Computed values

Within HSE06, Er2SnTe [I41/amd] (remark: 4f levels left out) is found to have a calculated band gap of 0.00 eV.
Within r²SCANh, Sc4TaNb3(PO4)8(SO4)4 [P1] is found to have a calculated band gap of 3.99 eV.
Bi16Ti15MoO56 [P-1, no. 2] was studied in r²SCAN, where its calculated band gap equals 0.73 eV.
Ba2Zn3Ge5 [Ibam] was studied in r²SCAN, where its calculated band gap equals 0.00 eV.
Within HSE06, MnGaSi [I4/mmm] is found to have a calculated band gap of 0.00 eV.
Within HSE06, Hg3BeS4 [I-42m, no. 121] is found to have a calculated band gap of 1.38 eV.
Within HSE06, SrGd2BeO5 [Pna2_1, no. 33] is found to have a calculated band gap of 5.56 eV.
LaCuOTe [P4/nmm, no. 129] was studied in DD-r²SCANH with spin-orbit coupling, where its calculated band gap equals 2.12 eV. Experiment gives it a band gap of 2.3 eV (ZrCuSiAs type, direct).
Cu2ZnSnTe3Se [Cm] was studied in HSE06, where its calculated band gap equals 0.52 eV.
Within DD-r²SCANH with spin-orbit coupling, ZnBeS2 [I-42d, no. 122] is found to have a calculated band gap of 4.70 eV.
Within G0W0 with spin-orbit coupling, AlTaO4 [Pbcn, no. 60] is found to have a calculated band gap of 5.49 eV.
Zn3P2S8 [P-4n2, no. 118] was studied in HSE06, where its calculated band gap equals 3.47 eV. As measured, it has a band gap of 3.12 eV (optical).
Within r²SCAN, AlAsO4 [I-4, no. 82] is found to have a calculated band gap of 5.34 eV.
Within HSE06, Bi3InS6 [P21/m] is found to have a calculated band gap of 2.08 eV.
Within HSE06, MnGe2Se4 [C2/m, no. 12] is found to have a calculated band gap of 0.52 eV.
SrLa8MgSi6O26 [P3, no. 143] was studied in HSE06, where its calculated band gap equals 6.41 eV.
cubic ZrC was studied in r²SCAN, where its calculated band gap equals 0.00 eV.
Ca14CdZnO16 [P4mm, no. 99] was studied in HSE06, where its calculated band gap equals 4.48 eV.
HgZn2Te2S [Cmc2_1, no. 36] was studied in HSE06, where its calculated band gap equals 1.61 eV.
Bi12In3TiO28 [P1, no. 1] was studied in r²SCAN, where its calculated band gap equals 0.42 eV.
In2GeTe [I-42d] was studied in HSEsol, where its calculated band gap equals 0.48 eV.
SiTe [Pnma, no. 62] was studied in HSE06, where its calculated band gap equals 0.33 eV. Experimentally, SiTe (amorphous) has an optical gap of 1.24 eV (mobility edge to mobility edge transition, pump-probe reflectivity).
Within r²SCAN, MoRu3 [P6_3/mmc, no. 194] is found to have a calculated band gap of 0.00 eV.
Within HSE06, CaGa2S4 [Cccm, no. 66] is found to have a calculated band gap of 3.75 eV. Experiment gives CaGa2S4 (orthorhombic, Fddd) a band gap of 4.2 eV.
T2-MgAl2C2 was studied in r²SCANh, where its calculated band gap equals 2.64 eV.
Within DD-r²SCANH with spin-orbit coupling, MgIn2Se2S2 [R-3m] is found to have a calculated band gap of 2.59 eV.
BaCaLaBiO6 [P42/nnm] was studied in r²SCANh, where its calculated band gap equals 3.80 eV.
MgZn2Te3 [Imm2, no. 44] was studied in HSE06, where its calculated band gap equals 2.56 eV.
Within HSE06, BaGe4O9 [C2, no. 5] is found to have a calculated band gap of 4.89 eV.
Zn3Se2S [Cc, no. 9] was studied in DD-RSH-CAM with spin-orbit coupling, where its calculated band gap equals 3.21 eV.
Cd2Ge2SbAs3 [C2, no. 5] was studied in HSE06, where its calculated band gap equals 0.35 eV.
Within HSE06, CuAu2SbS4 [I-42m, no. 121] is found to have a calculated band gap of 0.00 eV.